Simulation summary

compound & symmetry & case & experiment & functional & remark & result \\
\hline
lutetium palladium telluride (Lu₇Pd₂Te₂) & #44 & (001)-oriented surface & - & r2SCAN meta-GGA & - & surface formation energy 0.92 J/m^2 \\
dysprosium hafnium nitride (DyHfN₂) & #166 & - & - & r2SCAN meta-GGA & - & formation energy from the elements -2.01 eV atom⁻¹ \\
As1 Bi17 In6 O36 & #1 & (100)-oriented surface & - & r2SCAN meta-GGA & perhaps lowered by a distortion & surface formation energy 0.43 J/m^2 \\
ordered Cd₀.₂Zn₀.₈Se & #82 & (210)-oriented surface & - & r2SCAN+rVV10 & - & valence band maximum below the vacuum level 5.96 eV \\
B1 Ga7 N8 & #8 & - & - & HSE06 hybrid DFT & - & calculated band gap in the presence of spin-orbit coupling 3.43 eV \\
Li1 O4 Si1 Y1 & #14 & - & - & PBEsol, at the ground state's structure & - & predicted Ce³⁺ 5d level position below the host CBM 0.48 eV \\
manganese nickel silicide (Mn₂Ni₅Si) & #55 & - & - & r2SCAN meta-GGA & - & crystal density 7.93 g cm⁻³; signed distance to the hull of all other phases (positive above) 24 meV per atom; atomisation energy per atom 4.65 eV atom⁻¹; Fermi-level density of states 0.33 per eV per atom \\
thallium mercury telluride (Tl₂HgTe₂) & #55 & - & - & r2SCAN+rVV10 & - & formation energy from the elements -0.22 eV atom⁻¹ \\
Fe1 Ge1 Li1 O4 & #146 & - & - & HSE06 hybrid DFT & - & calculated band-gap energy 4.60 eV \\
tantalum niobium carbide (TaNb₄C₄) & #87 & - & - & r2SCAN meta-GGA & - & cell volume per atom 12.3 Å³ per atom \\
In2 S2 Te1 & #160 & - & - & r2SCAN+rVV10 & - & formation energy from the elements -0.59 eV atom⁻¹ \\
Cl3 Ge1 La3 & #214 & - & - & r2SCAN+rVV10 & - & net spin moment 0.00 μB/atom \\
ordered In₀.₅Ga₁.₅O₃ & #8 & - & - & r2SCAN meta-GGA & - & formation energy from the elements -1.92 eV atom⁻¹ \\
Sc-Mg-Co compound Sc₂Mg₄Co & #139 & - & - & r2SCAN meta-GGA & - & crystal density 2.81 g cm⁻³; signed distance to the hull of all other phases (positive above) 8 meV per atom; atomisation energy per atom 2.93 eV atom⁻¹; Fermi-level density of states 0.36 per eV per atom \\
B16 Ni40 S1 & #1 & spin-restricted & - & r2SCAN meta-GGA & - & cell volume per atom 9.1 Å³ per atom \\
zinc aluminum bismuth telluride (ZnAlBiTe) & #160 & - & - & r2SCAN+rVV10 & - & crystal density 5.93 g cm⁻³; atomisation energy per atom 2.85 eV atom⁻¹ \\
Ba-Pd-Tl compound BaPdTl & #57 & (011)-oriented surface & - & r2SCAN meta-GGA & - & vacuum work function 2.80 eV \\
Sc-Ru-Sn compound ScRuSn & #139 & - & - & r2SCAN meta-GGA & - & cell volume per atom 20.4 Å³ per atom \\
manganese cobalt arsenide (MnCoAs) & #62 & (210)-oriented surface & - & r2SCAN meta-GGA & - & vacuum work function 4.42 eV \\
dysprosium manganese silicide (DyMn₂Si₂) & #139 & (112)-oriented surface & - & r2SCAN meta-GGA & - & surface formation energy 1.78 J/m^2 \\
Pr-Pd-In compound PrPdIn & #189 & - & - & r2SCAN meta-GGA & - & formation energy from the elements -0.86 eV atom⁻¹ \\
B2 Bi1 Lu1 O6 & #148 & - & - & HSE06 hybrid DFT & - & calculated E_g^dir 5.35 eV; calculated band gap in the presence of spin-orbit coupling 4.33 eV; crystal density 6.85 g cm⁻³; signed distance to the hull of all other phases (positive above) 18 meV per atom \\
Ga2 Ge1 N4 Zn1 & #121 & - & Ga2 Ge1 N4 Zn1 (alloy, P63mc): band gap 3.02 eV & G0W0 with spin-orbit coupling & - & calculated band-gap energy 3.23 eV \\
CdZnGe2Sb4 & I-4 & - & - & the study of doping limits (r2SCAN+rVV10, against HSE06's band edges) & - & n-type doping limit below the CBM -0.05 eV; p-type Fermi level limit above E_v -0.33 eV; doping limit (lesser of n-type and p-type) -0.33 eV \\